{"compound": "Sr₂Mg₂PdPtSi₄", "space_group": "C222, #21", "method": "rVV10", "average volume per atom [Å³ per atom]": 20.1}
{"compound": "Sc2CuAg2", "space_group": "I4/mmm", "method": "DFT-HSE06", "average volume per atom [Å³ per atom]": 18.4}
{"compound": "BaSrMg₄Au₂Ag₂", "space_group": "Amm2, #38", "method": "SCAN+rVV10", "average volume per atom [Å³ per atom]": 24.2}
{"compound": "ordered VI₀.₇₅Br₁.₂₅", "space_group": "Cm, #8", "method": "r²SCAN+D3(BJ)", "remark": "not the ground state", "average volume per atom [Å³ per atom]": 28.4}
{"compound": "ScZrSi2Bi2", "space_group": "P4mm", "method": "DFT (LDA)", "average volume per atom [Å³ per atom]": 20.8}
{"compound": "RbK₄CuO₂S", "space_group": "P4/mmm, #123", "method": "PBEsol+U", "average volume per atom [Å³ per atom]": 26.6}
{"compound": "Ca3Cd2", "space_group": "Immm", "method": "DFT-PBEsol", "average volume per atom [Å³ per atom]": 30.4}
{"compound": "Mn₃GaN", "space_group": "P4/mmm, #123", "method": "HSE12s", "remark": "not the ground state", "average volume per atom [Å³ per atom]": 14.8, "experimental value": "Mn3GaN (Pm-3m): volume 11.85 Å³/atom (diffraction)"}
{"compound": "LaNiGe2Si", "space_group": "I4mm", "method": "DFT-r2SCAN", "average volume per atom [Å³ per atom]": 18.1}
{"compound": "CaNb₂O₆", "space_group": "C2/m, #12", "system": "-1% biaxial strain in the (001) plane", "method": "DFT-PBEsol", "average volume per atom [Å³ per atom]": 13.5, "experimental value": "unstrained CaNb2O6 (Pbcn): volume 12.41 Å³/atom (diffraction)"}
{"compound": "ZnCN₂", "space_group": "R3̄m, #166", "system": "-1.6% biaxial strain in the (11-20) plane", "method": "PBEsol+U", "average volume per atom [Å³ per atom]": 9.9, "experimental value": "unstrained ZnCN2 (I-42d): volume 13.16 Å³/atom (293 K, diffraction)"}
{"compound": "CaPb₂Br₅Cl", "space_group": "Cm, #8", "method": "DFT-PBEsol", "average volume per atom [Å³ per atom]": 32.3}